DFT results

1. trigonal AlGa$_{3}$Sc$_{2}$N$_{6}$ (space group #156): rSCAN theoretical minimum direct band gap 2.356 eV
2. hexagonal SnMn$_{3}$ (space group #194), ferromagnetic: DFT (PBEsol) max. atomic spin moment m$_{s}$ 1.635 Bohr magnetons; vs expt.: SnMn3 (P63/mmc): ordered moment = 3 μB (for Mn, by neutron diffraction)
3. cubic Pb$_{3}$Y (space group #221): PW91 (remark: doubtful) ⟨v$_{F}$⟩ 6.228 10⁵ m/s
4. monoclinic SnSi$_{11}$ (space group #8), 6 GPa: HSE06 hybrid DFT (remark: doubtful: the step to a band edge, which was taken from another method's bands, may not hold here) theoretical band gap E$_{g}$ 0.47 eV
5. tetragonal In$_{3}$P$_{2}$As (space group #119): PET-OMAD-S (machine-learned potential) G$_{Hill}$ 29.12 GPa, polycrystalline Young's modulus (Hill) 75.44 GPa, elastic stiffness c11 107.6 GPa, elastic stiffness c12 28.43 GPa, elastic stiffness c13 48.88 GPa, elastic stiffness c33 85.25 GPa
6. Ga2Al2Sb3As (space group Cm): DFT (PBE) density 4.635 g/cc, avg. NN distance r$_{NN}$ 2.593 Å, lattice parameter along the a axis 16.01 Å, cell length b 4.302 Å, lattice parameter c 7.446 Å, lattice angle β of the conventional cell 117.7 degrees
7. Hf3Cr3B (space group Fd-3m): DFT (PBE) lattice parameter along the a axis 12.08 Å
8. hexagonal NbHfN$_{2}$ (space group #187): MACE-MPA-0 (machine-learned potential) G$_{Hill}$ 149.3 GPa, polycrystalline Young's modulus (Hill) 384.4 GPa, elastic stiffness c11 531.1 GPa, elastic stiffness c12 177.3 GPa, elastic stiffness c13 153.3 GPa, elastic stiffness c33 689.8 GPa
9. trigonal ordered GaTe$_{0.25}$Se$_{0.75}$ (space group #156), +2.25% uniaxial deformation along [11$\bar{2}$0]: HSE06@PBE (remark: doubtful: the step to a band edge, which was taken from another method's bands, may not hold here) theoretical minimum direct band gap 0.469 eV
10. orthorhombic TaBiO$_{2}$Se$_{2}$ (space group #65): BLYP theoretical band gap E$_{g}$ 0.00 eV
11. cubic AlAuLu (space group #216): r2SCAN meta-GGA average DOS within approximately ±0.2 eV of the Fermi level 1.084 states/eV per atom, ⟨v$_{F}$⟩ 2.751 10⁵ m/s
12. monoclinic Al$_{2}$NiCo (space group #10): DFT (PBE) average DOS within approximately ±0.4 eV of the Fermi level 0.553 states/eV per atom, near-E$_{F}$ spin polarization 1.96 %, max. atomic spin moment m$_{s}$ 0.231 Bohr magnetons